First-principles data

- Co2PBr (P-6m2), -1.5% isotropic strain within the (0001) plane: DFT (r2SCAN) (remark: doubtful) density of states N(E) averaged over approximately EF ± 0.2 eV 0.312 states/eV per atom
- Zr3SnO8 (Pm-3m): RPBE (remark: doubtful: it includes the strain energy of another functional's geometry) enthalpy of formation -2.6 eV/atom
- HfWTi2O8 (C222): PET-OMat-S (machine-learned potential) volume per atom 13 Å3/atom
- ScIn2AlO6 (Cm), -0.5% [100] uniaxial strain: DFT-PBE strain energy per atom 0.127 meV per atom, longitudinal stress in uniaxial tension (+) or compression (−) -0.474 GPa
- TaMo2GeSi5 (Cm): DFT (r2SCAN) volume per atom 14 Å3/atom
- In2Ga2SSe3 (P3m1), -1% [11-20] uniaxial strain: PBEsol+D3 volume per atom 26 Å3/atom
- TaNb4N5 (C2/m): DFT-PBEsol density of states N(E) averaged over approximately EF ± 0.2 eV 0.406 states/eV per atom
- ScGaN2 (R-3m): DFT-PBEsol (remark: without LO-TO splitting) ω_max(Γ) 638 cm-1
- ZrSn2S6 (C2/m), -1.5% isotropic strain within the (001) plane: GLLB-SC calculated bandgap 1.9 eV
- CoSeO3F (P21/c): PBE+U highest spin magnetic moment among all atomic sites 3.110 μB
- GaAlAs2 (P-4m2): GFN1-xTB (tight binding) bulk modulus 62 GPa
- niobium phosphide (NbP) (Fm-3m): SCAN density of states N(E) averaged over approximately EF ± 0.2 eV 0.707 states/eV per atom
- calcite-type scandium borate, under 1.5 GPa: DFT (LDA) calculated minimum direct band gap 3.957 eV
- hexagonal dinickel phosphide, constrained to the Mn2P lattice: DFT-PBE density of states N(E) averaged over approximately EF ± 0.2 eV 0.684 states/eV per atom
- Mg3ZnO4 (P-6m2): rSCAN (remark: doubtful: it includes the strain energy of another functional's geometry) enthalpy of formation -2.6 eV/atom
- aluminum nitride (AlN) (P63/mmc): DFT (LDA) (remark: doubtful: it relaxed to a cell whose proportions differ from the given one's by over 8%; without LO-TO splitting) ω_max(Γ) 896 cm-1 [experimental value: AlN (F-43m): highest zone-centre phonon = 646 cm⁻¹ (film, infrared spectroscopic ellipsometry)]
- CdZnSe2 (P3m1): DFT-PBEsol volume per atom 25 Å3/atom
- CuGaSn2O6 (R3): SevenNet-0 (machine-learned potential) elastic stiffness constant C44 35.55 GPa, polycrystalline Poisson's ratio ν (Hill average) 0.347, vL (polycrystal) 5.636 km/s, polycrystalline transverse sound velocity 2.730 km/s, elastic Debye temperature θD 401.0 K
- BaLi2SnSe4 (I-4): DFT-PBE relative energy vs. I-42m ordering 142.1 meV per atom
- ZrNbN2 (P3m1), +1.5% shear strain between [1-100] and [0001]: DFT-PBE N(EF) 0.822 states/eV per atom, ⟨vF⟩ 2.625 10⁵ m/s, strain energy per atom 0.409 meV per atom, τ 0.614 GPa
- SnPb2S3 (I4/mmm), -1.5% uniaxial strain along [001]: DFT-PBE volume per atom 26 Å3/atom
- CaZn3S4 (P3m1): DFT-PBEsol effective mass of electrons 0.19 m0
- ZnO (P42/mnm): rigid-ion Morse (force field) volume per atom 12 Å3/atom [experimental value: ZnO (P63mc): volume = 11.90 Å³/atom (293 K, diffraction)]
- AlB7P8 (Pmm2): rev-vdW-DF2 calculated minimum direct band gap 0.581 eV